Simulation summary

Task: estimate the HSEsol result for wurtzite-stannite Cu2ZnSiSe4.
Answer: formation energy per atom -0.56 eV atom⁻¹

In the lab, KAl(SO4)2 (P321) shows a volume of 12.72 Å³/atom (diffraction).
Q: What does r2SCAN give for KAl(SO4)2 [P-3m1]?
A: The mean atomic volume is 13.6 Å³/atom.

Q: What does r2SCANh give for cubic CoO [Fm-3m, #225]?
A: The total magnetic moment per atom is 0.00 Bohr magnetons per atom.

Q: What does rev-vdW-DF2 give for tetragonal Cl3 N1 Os1 [P42nm, #102]?
A: The theoretical density is 4.77 g/cm3 and the ΔE vs. competing phases is 132 meV/atom.

Task: estimate the r2SCAN result for orthorhombic Ga1 La1 Mn1 [Amm2, #38].
Answer: formation energy per atom -0.43 eV atom⁻¹

Q: What does PBE give for Ag2BaSiTe4 [I-42m]?
A: The mean atomic volume is 32.9 Å³/atom.

Q: What does r2SCAN give for rhombohedral Be1 Eu1 F7 Y1 [R3, #146]?
A: The theoretical band gap E_g is 1.80 eV.

Task: estimate the r2SCAN+rVV10 result for trigonal Br2 Mg1 [P-3m1, #164].
Answer: theoretical monolayer E_g,dir − E_g 0.00 eV, isolated-layer ionization energy IE (work function if metallic) 7.75 eV, vacuum-level shift from one side of a freestanding layer to the other 0.00 eV, theoretical bulk-to-monolayer band-gap widening 0.63 eV and total magnetic moment per area of an isolated single layer 0 μB per nm²